According to DFT (r2SCAN), spinel Sc2MnS4 has a highest spin moment in any atom-centred sphere of 4.22 μ_B. When Sc2MnS4 (Fd-3m) is measured, the ordered moment is 5.27 μB (cubic spinel, single crystal, for Mn, 1.38 K, single-crystal neutron diffraction refinement). At the DFT (r2SCAN) level, MnRbH3 in P6_3/mmc shows a highest spin moment in any atom-centred sphere of 3.54 μ_B and an E(best non-AM order) − E(best AM order) of -43 meV per magnetic atom. At the r2SCAN+U level, BiCu2O6P in Pnma shows a highest spin moment in any atom-centred sphere of 0.70 μ_B and an E(best non-AM order) − E(best AM order) of -5.0 meV per magnetic atom. At the DFT (r2SCAN) level, Ru4CrSc3 in P4/mmm shows a highest spin moment in any atom-centred sphere of 2.26 μ_B. According to DFT (r2SCAN), SrRuO4 in I41/a has a highest spin moment in any atom-centred sphere of 0.80 μ_B. At the DFT (r2SCAN) level, Ga2Cu5Cr in P4/mmm shows a highest spin moment in any atom-centred sphere of 3.33 μ_B. At the DFT (r2SCAN) level, Sc4CoIr in C2/c shows a highest spin moment in any atom-centred sphere of 0.50 μ_B. According to DFT (r2SCAN), IrCo2Nb2 in P4/mbm has a highest spin moment in any atom-centred sphere of 1.10 μ_B, an average spin splitting in the highest 1 eV of occupied states of 0.068 eV, an average spin splitting within 1 eV above the conduction band minimum of 0.058 eV, a maximum spin polarisation of the current of 17 % and an E(best non-AM order) − E(best AM order) of 21 meV per magnetic atom. According to DFT (r2SCAN), ZnV3 in Cmmm has a highest spin moment in any atom-centred sphere of 0.56 μ_B. According to DFT (r2SCAN), FeCu3Al4 in P4/mmm has a highest spin moment in any atom-centred sphere of 0.94 μ_B. According to r2SCAN+U, NpCaRa2O6 in C2/m has a highest spin moment in any atom-centred sphere of 1.05 μ_B. According to DFT (r2SCAN), CrWHf in Imma has a highest spin moment in any atom-centred sphere of 1.10 μ_B, an average spin splitting in the highest 1 eV of occupied states of 0.146 eV, an average spin splitting within 1 eV above the conduction band minimum of 0.089 eV and a maximum spin polarisation of the current of 10 %. According to r2SCAN+rVV10, Ta2CoS6 in C2/m has a highest spin moment in any atom-centred sphere of 1.01 μ_B. According to DFT (r2SCAN), Ti6InAl5 in Immm has a highest spin moment in any atom-centred sphere of 0.32 μ_B. At the DFT (r2SCAN) level, Yb2FeC4 in Ibam shows a highest spin moment in any atom-centred sphere of 2.19 μ_B. According to DFT (r2SCAN), IrSnRhO6 in P4_2nm has a highest spin moment in any atom-centred sphere of 0.56 μ_B and an E(best non-AM order) − E(best AM order) of -1.9 meV per magnetic atom.